HgPb5Se6 [C2/m] by LDA => V/N 26.3 A^3/atom
TiCoAl [I4mm], -1.5% uniaxial strain along [001] by r²SCAN+rVV10 => V/N 13.3 A^3/atom
Pb3SnSe2Te2 [Fmm2] by WC => V/N 31.1 A^3/atom
MgRu2Ge2 [I4/mmm] by HSE06 => V/N 16.8 A^3/atom
ZrSi2C3 [Imm2], -1.5% [010] uniaxial strain by HSE06 => V/N 12.0 A^3/atom
PtPdTi6 [Pm-3], +1.5% (110) biaxial strain by HSE06 => V/N 16.0 A^3/atom
YOBr (yttrium oxybromide) [R-3m] by MACE-MPA-0+D3(BJ) (machine-learned potential) => V/N 20.7 A^3/atom
Ga5P3AsSb [R3m] by r2SCAN => V/N 22.3 A^3/atom
In4CuNi [P4/mmm], external pressure of 6 GPa by r2SCAN => V/N 18.9 A^3/atom
MnReAl10 [Imm2] by AM05 => V/N 14.4 A^3/atom
Bi2In2CuAg [F222] by vdW-DF-C09 => V/N 23.6 A^3/atom
InTaO4 [Cmmm], +1% uniaxial strain along [100] by PBEsol => V/N 12.5 A^3/atom [observed: unstrained InTaO4 (P2/c): volume = 11.98 Å³/atom (diffraction)]
Al2SbAs [P4/mmm], +2.4% [110] uniaxial strain by r2SCAN => V/N 21.3 A^3/atom
PtNiZn2Y2Ge4 [C222] by PET-OMat-S (machine-learned potential) => V/N 17.7 A^3/atom
Hg5Se4Te [R3m], +2.4% uniaxial strain along [0001] by r2SCAN => V/N 31.0 A^3/atom
γ-gallium selenide [R3m], +2% [1-100] uniaxial strain by r²SCAN+D3(BJ) => V/N 24.8 A^3/atom [observed: unstrained GaSe (P63/mmc): volume = 24.13 Å³/atom (diffraction)]